Compound; Symmetry; System; Functional; Remark; Result; lab value
V5Pd; P4/mmm; -0.8% biaxial strain in the (001) plane; MEAM (force field); -; V/N 14.0 Å3/atom; -
Hf2TaGe2; P4/mbm; -; DFT (LDA); doubtful: it includes the strain energy of another functional's geometry; E_f -0.71 eV atom⁻¹; -
cubic ScBiO₃ (scandium bismuth oxide); No. 221; -; DFT-PBEsol; -; V/N 13.0 Å3/atom; ScBiO3 (C2): volume = 13.73 Å³/atom (diffraction)
rhombohedral In₅Al₂N₃P₄; No. 160; -; PET-OMAD-S (machine-learned potential); -; "modulus of rigidity (Hill average) 37.99 GPa; aggregate Young's modulus Y (VRH) 99.79 GPa; elastic constant C11 143.7 GPa; elastic constant C12 60.98 GPa; elastic constant C13 54.51 GPa; elastic constant C33 176.4 GPa"; -
Ag2CdSiSe3Te; Cm; at 0.5 GPa; r²SCAN-L; -; electron band mass 0.11 m_e; -
orthorhombic Sn₂Pb₂GeSTe₄; No. 44; (001) plane strained biaxially by -1%; HSE06@PBE; -; theoretical Eg 0.75 eV; -
orthorhombic intermetallic Mn₃Co₂Ni₇; No. 47; -; DFT (LDA); -; magnetization M 1.10 μB per atom; -
orthorhombic Co₃Ir₃Al₅Ge (cobalt iridium aluminum germanide); No. 35; -; MACE-MPA-0 (machine-learned potential); -; "modulus of rigidity (Hill average) 98.40 GPa; aggregate Young's modulus Y (VRH) 257.8 GPa; polycrystalline Poisson's ratio ν (Hill average) 0.310; polycrystalline longitudinal sound velocity 5.852 km/s; polycrystalline transverse sound velocity 3.071 km/s; θD^el 437.8 K"; -
monoclinic C₅FeO₅; No. 15; external pressure of 3 GPa; rVV10; doubtful; hole conductivity effective mass (directional harmonic mean) 5.102 m_e; -
Ta3FeCo7Sn; R3m; -; PBEsol+DMFT; -; "largest paramagnetic-state d-shell local moment at long times 0.939 μB; maximum short-time (τ = 0) d-shell moment 1.968 μB; mass enhancement m*/m 1.572"; -
rhombohedral As₄Te₃; No. 166; -; DFT (LDA); -; mean density of states in a window of roughly ±0.2 eV centred on EF 0.084 states/eV per atom; -
orthorhombic In₃Al₂P₂As₃; No. 44; -; DFT-r2SCAN; -; "unit-cell parameter a 4.128 Å; unit cell dimension b 4.139 Å; c-axis lattice parameter 29.29 Å; density 4.547 g/cc; mean NN distance 2.512 Å"; -